| compound | symmetry | system | lab value | theory | remark | result |
|---|---|---|---|---|---|---|
| MoSSe | P-6m2 | (0001)-plane biaxial strain: +1% | - | GFN1-xTB (tight binding) | doubtful: it relaxed to a cell whose proportions differ from the given one's by over 8% | average volume per atom 19.3 Å³ per atom |
| Mn2IrCu | C2/m | on the lattice of Mn2IrPd | - | DFT (PBEsol) | - | maximum local spin moment 3.125 μ_B |
| AlBP₂ | - | sheet | - | DFT (PBEsol) | - | CBM depth below vacuum 3.67 eV |
| cubic perovskite LaAlO₃ | - | +1.6% strain applied along the [111] axis | - | PW91 | - | strain energy Es 3.020 meV atom⁻¹; axial stress under uniaxial loading (tensile positive) 5.546 GPa |
| Ba₂PbGeF₁₂ | C2/m | - | - | BLYP | - | calculated smallest direct gap 2.389 eV |
| Mn₆InSb | P-6m2 | treated as non-magnetic | - | DFT (LDA) | doubtful: it includes the strain energy of another functional's geometry | E − EFM (FM-initialized reference) 79.51 meV per Mn atom |
| WMo | Cmmm | - | - | revPBE | - | electronic density of states near the Fermi level (within about 0.2 eV) 0.536 states/eV per atom |
| cubic Ca₃PCl₃ | - | - | - | PBE0 | - | calculated smallest direct gap 3.426 eV |
| Al₅P₃As₂ | Imm2 | - | - | PBE0+D4 | - | calculated bandgap energy 2.71 eV |
| TiNbSi₂ | Fm-3m | - | - | MACE-MPA-0 (machine-learned potential) | - | lowest zone-centre optic mode frequency (negative when imaginary) 58.68 1/cm |
| BN | P-6m2 | - | BN (hexagonal, AA' stacking, P63/mmc): highest zone-centre phonon = 1367 cm⁻¹ (infrared spectroscopy) | rev-vdW-DF2 | without LO-TO splitting | highest-frequency Γ mode without LO–TO splitting 1350 1/cm |
| Pd3P2S8 | P-3m1 | -1.5% biaxial strain in the (0001) plane, other dimensions held | - | PET-OMat-S+D3(BJ) (machine-learned potential) | - | strain energy Es 1.411 meV atom⁻¹; average in-plane normal stress (+ tensile, − compressive) -0.743 GPa |
| NaMgAs | P4/nmm | (001)-plane biaxial strain: +1.2% | - | PBE+D3(BJ) | - | strain energy Es 1.919 meV atom⁻¹; average in-plane normal stress (+ tensile, − compressive) 0.947 GPa |
| cubic RbCaBr₃ | - | - | - | PBE+D3(BJ) | - | E_form -2.18 eV per atom |
| In₃GaAl₂N₆ | Cm | (001)-plane biaxial strain: +2.4% | - | DFT (PBEsol) | - | unit-cell parameter a 12.53 Å; b-axis lattice constant 3.397 Å; unit cell dimension c 7.797 Å; calculated density 5.726 g/cc; avg. NN distance rNN 1.996 Å; shortest In nearest-neighbour distance 2.102 Å |
| MgCdZn₄O₆ | P2/m | (001)-plane biaxial strain: +1.6% | - | HSE06@PBE | - | calculated smallest direct gap 2.609 eV |
| CdZnO₂ | P3m1 | external pressure of 10 GPa | - | DFT (PBEsol) | - | calculated bandgap energy 0.00 eV |
| RuPdGe₂ | P2₁ | - | - | DFT (PBE) | - | average volume per atom 15.1 Å³ per atom |
| MgCd₇O₈ | R3m | - | - | DFT (PBE) | - | average volume per atom 16.3 Å³ per atom |
| ScTaO₄ | I-4m2 | - | - | DFT (PBE) | - | calculated smallest direct gap 2.993 eV |
| ScAuC | P63mc | - | - | PET-MAD-S 1.6 (machine-learned potential) | - | average volume per atom 15.1 Å³ per atom |
| In₃GaSe₄ | - | sheet, +4.8% in-plane uniaxial strain perpendicular to the shortest lattice vector | - | DFT (PBE) | - | strain energy Es 11.22 meV atom⁻¹; uniaxial stress as force per unit width (positive for tension) 2.245 N/m |
| InAlO3 | Cm | - | - | DFT (PBE) | - | E_form -2.16 eV per atom |
| Li₃As | Fm-3m | - | - | optB88-vdW | - | lowest zone-centre optic mode frequency (negative when imaginary) 176.6 1/cm |